{"formula": "MgGePBi", "sg": "R3m, #160", "case": "uniaxial [11̄00] strain of +1.6%", "xc": "DFT-PBE", "lattice constant a [Å]": 3.654, "density [g/cm³]": 5.247, "mean distance to the nearest neighbour [Å]": 2.610, "shortest distance from Mg to its first shell of neighbours [Å]": 2.528, "longest distance from Mg to its first shell of neighbours [Å]": 2.528}
{"formula": "TiCrAlC", "sg": "P3m1", "xc": "DFT-PBEsol", "lattice constant a [Å]": 2.916, "lattice constant c [Å]": 26.19, "density [g/cm³]": 4.781, "mean distance to the nearest neighbour [Å]": 2.173, "shortest distance from Ti to its first shell of neighbours [Å]": 2.064, "longest distance from Ti to its first shell of neighbours [Å]": 2.068}
{"formula": "Ta₂NbMoSe₈", "sg": "Imm2, #44", "case": "under biaxial strain of +2.4% in the (010) plane", "xc": "PBE+D3(BJ)", "lattice constant a [Å]": 3.471, "lattice constant b [Å]": 24.98, "lattice constant c [Å]": 6.014, "density [g/cm³]": 7.529, "mean distance to the nearest neighbour [Å]": 2.587, "shortest distance from Mo to its first shell of neighbours [Å]": 2.560}
{"formula": "InAlPAs", "sg": "Pmm2, #25", "case": "under biaxial strain of -1.5% in the (001) plane", "xc": "DFT-PBEsol", "lattice constant a [Å]": 4.007, "lattice constant b [Å]": 4.033, "lattice constant c [Å]": 5.865, "density [g/cm³]": 4.339, "mean distance to the nearest neighbour [Å]": 2.439, "shortest distance from P to its first shell of neighbours [Å]": 2.388}
{"formula": "Ni₂Cu₃", "sg": "C2/m, #12", "case": "uniaxial [100] strain of -3%", "xc": "DFT (r2SCAN)", "lattice constant a [Å]": 8.040, "lattice constant b [Å]": 2.499, "lattice constant c [Å]": 6.119, "density [g/cm³]": 9.425, "mean distance to the nearest neighbour [Å]": 2.419, "shortest distance from Ni to its first shell of neighbours [Å]": 2.423}
{"formula": "Na₃Y₃Se₅S", "sg": "Cm, #8", "case": "at 4 GPa", "xc": "DFT (r2SCAN)", "lattice constant a [Å]": 6.967, "lattice constant b [Å]": 12.07, "lattice constant c [Å]": 7.015, "density [g/cm³]": 4.551, "mean distance to the nearest neighbour [Å]": 2.804, "shortest distance from Na to its first shell of neighbours [Å]": 2.876}
{"formula": "LaB6", "sg": "Pm-3m", "case": "at 5 GPa", "experiment": "LaB6 (CaB6 type, Pm-3m) at ambient pressure: a = 4.154 Å; LaB6 (Pm-3m) at ambient pressure: density = 4.73 g/cm³", "xc": "DFT-PBEsol", "lattice constant a [Å]": 4.095, "density [g/cm³]": 4.929, "mean distance to the nearest neighbour [Å]": 1.828, "shortest distance from La to its first shell of neighbours [Å]": 3.008, "longest distance from La to its first shell of neighbours [Å]": 3.008, "change in volume [%]": -2.603}
{"formula": "CoPtPd2Si4", "sg": "Pm", "case": "+1% uniaxial strain along [010]", "xc": "DFT-PBEsol", "lattice constant a [Å]": 5.379, "lattice constant b [Å]": 3.467, "lattice constant c [Å]": 5.936, "density [g/cm³]": 8.687, "mean distance to the nearest neighbour [Å]": 2.354, "shortest distance from Si to its first shell of neighbours [Å]": 2.309}
{"formula": "Co2OS", "sg": "P-6m2", "case": "at 10 GPa", "xc": "DFT-PBEsol", "lattice constant a [Å]": 2.987, "lattice constant c [Å]": 4.969, "density [g/cm³]": 7.175, "mean distance to the nearest neighbour [Å]": 2.125, "shortest distance from S to its first shell of neighbours [Å]": 2.124, "longest distance from S to its first shell of neighbours [Å]": 2.124}
{"formula": "Ta₃CN₂", "sg": "Pmm2, #25", "case": "uniaxial [100] strain of -0.8%", "xc": "DFT-PBEsol", "lattice constant a [Å]": 2.890, "lattice constant b [Å]": 9.017, "lattice constant c [Å]": 5.262, "density [g/cm³]": 14.11, "mean distance to the nearest neighbour [Å]": 2.086, "shortest distance from N to its first shell of neighbours [Å]": 2.037}
{"formula": "CuIn4", "sg": "I4/mmm", "xc": "DFT (r2SCAN)", "lattice constant a [Å]": 3.130, "lattice constant c [Å]": 23.03, "density [g/cm³]": 7.699, "mean distance to the nearest neighbour [Å]": 2.945}
{"formula": "alpha-Ti", "sg": "P6₃/mmc, #194", "case": "under biaxial strain of -1% in the (0001) plane", "experiment": "unstrained Ti (P63/mmc): density = 4.5 g/cm³ (298 K); unstrained Ti (α, P63/mmc): a = 2.95 Å (298 K)", "xc": "DFT-PBE", "lattice constant a [Å]": 2.904, "lattice constant c [Å]": 4.680, "density [g/cm³]": 4.650, "mean distance to the nearest neighbour [Å]": 2.879, "shortest distance from Ti to its first shell of neighbours [Å]": 2.879, "longest distance from Ti to its first shell of neighbours [Å]": 2.904}
{"formula": "In5GaN6", "sg": "Cm", "case": "+0.8% uniaxial strain along [001]", "xc": "DFT (LDA)", "lattice constant a [Å]": 12.61, "lattice constant b [Å]": 3.425, "lattice constant c [Å]": 8.239, "density [g/cm³]": 7.035, "mean distance to the nearest neighbour [Å]": 2.065, "shortest distance from N to its first shell of neighbours [Å]": 1.954}
{"formula": "O1-CoO₂", "sg": "P3̄m1, #164", "experiment": "a = 2.822, c = 4.29 Å (powder, in situ X-ray diffraction)", "xc": "rev-vdW-DF2", "lattice constant a [Å]": 2.806, "lattice constant c [Å]": 4.183, "density [g/cm³]": 5.295, "mean distance to the nearest neighbour [Å]": 1.867}
{"formula": "InGaN₂", "sg": "Cm, #8", "case": "uniaxial [100] strain of +1.5%", "xc": "DFT-PBE", "lattice constant a [Å]": 12.68, "lattice constant b [Å]": 3.380, "lattice constant c [Å]": 5.916, "density [g/cm³]": 6.336, "mean distance to the nearest neighbour [Å]": 2.028, "shortest distance from In to its first shell of neighbours [Å]": 2.137}
{"formula": "PtPd₂NiSi₄", "sg": "P4mm, #99", "case": "under biaxial strain of -3.6% in the (001) plane", "xc": "DFT-PBEsol", "lattice constant a [Å]": 3.192, "lattice constant c [Å]": 10.16, "density [g/cm³]": 9.284, "mean distance to the nearest neighbour [Å]": 2.404, "shortest distance from Pd to its first shell of neighbours [Å]": 2.429, "longest distance from Pd to its first shell of neighbours [Å]": 2.871}